Benchmark for LiCaBO3 (Pbca)

### Volume
| source | value | notes |
|---|---|---|
| measured | 10.30 Å³/atom | diffraction |
| r2SCAN | 10.28 Å³/atom | calculated |